Computed values

| Formula | Space group | System | Theory | Remark | Result | observed |
|---|---|---|---|---|---|---|
| SrGaGe (112̄8) | No. 194 | - | r2SCAN+rVV10 | - | electron work function 3.53 eV | - |
| Mn₂Fe₃ (311) | No. 15 | - | r²SCAN | - | surface energy per unit area 1.81 J/m2 | - |
| ZrNi₂Al₅ (116) | No. 139 | spin polarisation off | r²SCAN | - | electron work function 4.22 eV | - |
| KGaTe2 | I-42d | - | r²SCAN | - | ρ 4.15 g cm⁻³; formation energy ΔE_cp relative to the most competing phases 35 meV/atom; atomisation energy per atom 2.87 eV per atom | - |
| Zr₆N₅ (131) | No. 12 | - | the study of adsorption in HSE06 (starting from r2SCAN's structures) | - | DFT-HSE06 adsorption energy of atomic hydrogen -0.59 eV; energy of adsorption of OH from the Heyd–Scuseria–Ernzerhof (HSE06) functional -1.319 eV; ΔE_ads(H) − ΔE_ads(OH) (HSE06) 0.73 eV | - |
| LiGd5 | Pmma | - | r²SCAN | the magnetic order is undecided | maximum atomic magnetic moment μ_max 7.58 μ_B; spontaneous magnetization 0.00 T; magnitude of the spin polarization at the Fermi level 0.00 %; energy by which FM order is favored over the best competing order -3 meV per magnetic atom | - |
| double perovskite Ca₂NiOsO₆ | - | - | r²SCAN | - | ρ 6.27 g cm⁻³; formation energy ΔE_cp relative to the most competing phases -30 meV/atom; atomisation energy per atom 5.49 eV per atom; electronic DOS g(E_F) 0.20 per eV per atom | - |
| OsIn31P32 | P-43m | - | r2SCANh | - | ρ 4.81 g cm⁻³; formation energy ΔE_cp relative to the most competing phases 47 meV/atom | - |
| HfZrAu₂Ga₂ (101̄2) | No. 187 | - | r²SCAN | - | surface energy per unit area 1.67 J/m2 | - |
| Ga4Al2O9 | P-3c1 | - | HSE06 | - | calculated direct band gap 5.73 eV; calculated band-gap energy (incl. SOC) 5.58 eV; ρ 5.72 g cm⁻³; formation energy ΔE_cp relative to the most competing phases 27 meV/atom | - |
| beta-cadmium diphosphide | No. 96 | Bᵢ center | r²SCAN | with the framework broken | E_b of one added B atom -2.12 eV | - |
| Y3GaN2 | P63/mmc | - | LDA | - | net spin moment 0.00 μB per atom | - |
| GdRuO₄ | No. 15 | - | r2SCAN+rVV10 | - | formation energy -2.25 eV per atom | - |
| TiAsTe | No. 71 | - | r²SCAN | - | average volume per atom 20.3 Å3/atom | volume = 20.00 Å³/atom (153 K, diffraction) |
| Nb₈Al₁₆C₂₀F | No. 160 | spin polarisation off | r²SCAN | - | ρ 4.72 g cm⁻³; atomisation energy per atom 6.17 eV per atom; electronic DOS g(E_F) 0.131 per eV per atom | - |
| YTl₂ | No. 65 | - | r²SCAN | - | formation energy -0.37 eV per atom | - |
| ordered In₀.₇₅Al₀.₂₅As (102) | No. 121 | - | r²SCAN | on (102), next to Al and As | ΔE‡_diss from H₂(g) (r²SCAN) 0.943 eV; E_FS(H₂ dissociation, adjacent fragments, r²SCAN) -0.12 eV; r2SCAN transition-state energy for H₂ dissociation 0.94 eV | - |
| barium hexafluorohafnate | No. 67 | - | r²SCAN | - | ρ 6.01 g cm⁻³; formation energy ΔE_cp relative to the most competing phases 9 meV/atom; atomisation energy per atom 5.89 eV per atom | - |
| ScHf₅N₃ | No. 12 | - | r²SCAN | - | net spin moment 0.00 μB per atom | - |
| ScInSn | Cmcm | - | r²SCAN | - | formation energy -0.48 eV per atom | - |
| MnAl3 | I4/mmm | - | r²SCAN | - | spin polarization of the current (negative for minority spin) 0.00 %; ω_p,min over all directions 3.36 eV; largest principal value of the plasma frequency tensor 4.27 eV; product of bulk resistivity and electron mean free path 15.8 10⁻¹⁶ Ω m²; ρλ along the best axis 14.0 10⁻¹⁶ Ω m²; (ρλ)_max (worst axis) 21.1 10⁻¹⁶ Ω m² | - |
| ordered In₁.₅Ga₀.₅O₃ | No. 148 | Hᵢ center | derived from HSE06, and from a hydrogen-like model (on r2SCAN's band mass), and from the study of a defect (r2SCAN, against HSE06's band edges) | - | ΔE_f(H⁺) for E_F at the donor level of hydrogen 1.26 eV | - |
| Y5Pb4 | Cmce | (110) surface | r²SCAN | - | electron work function 3.30 eV | - |
| HoCuIn | No. 189 | - | r²SCAN | - | formation energy -0.51 eV per atom | - |
| molybdenum oxytrifluoride | No. 44 | - | HSE06+D3 | - | average volume per atom 13.4 Å3/atom | - |
| Cs₂NbSeBr₅ | No. 107 | - | HSE06+D3 | - | calculated band-gap energy 2.19 eV | - |
| Lu₂MnCo₂ | No. 71 | - | r²SCAN | - | lowest energy change on exchanging the positions of two dissimilar atoms 0.46 eV | - |
| serpentine Ni₃Ge₂O₅(OH)₄ | No. 157 | - | r2SCAN+U+rVV10 | - | exfoliation energy per unit area 42.2 meV Å⁻² | - |
| InGa₂N₃ | No. 36 | - | DD-r2SCANH with spin-orbit coupling | - | calculated band-gap energy 2.67 eV | - |
| ScZn₂ | No. 194 | - | r²SCAN | - | net spin moment 0.00 μB per atom | - |
| AgMg₂InSe₄ | No. 8 | - | the study of doping limits (r2SCAN+rVV10, against HSE06's band edges) | - | n-type pinning energy below the CBM -0.05 eV; p-type Fermi-level pinning energy above the valence-band maximum 0.36 eV | - |
| Mg2TeO5 | Cmcm | - | HSE06 | - | average volume per atom 12.1 Å3/atom | - |